Calculated properties

Calculations on USi3 (uranium trisilicide) (space group Pm-3m) with PBE yield a volume of 16.3 Å³ per atom. Experimentally, it has a volume of 16.36 Å³/atom (diffraction).
With vdW-DF-cx, we obtain for C54 titanium disilicide (space group Fddd) a volume of 14.0 Å³ per atom. Experiment gives it a volume of 14.14 Å³/atom (diffraction).
With revPBE, we obtain for tetragonal zircon BiVO4 (space group I41/amd) a volume of 15.1 Å³ per atom. As measured, it has a volume of 14.63 Å³/atom (diffraction).
With PBE+U, we obtain for orthoferrite SmFeO3 (space group Pnma) a volume of 12.0 Å³ per atom. In experiments on SmFeO3 (Pnma), the volume is 11.64 Å³/atom (296 K, diffraction).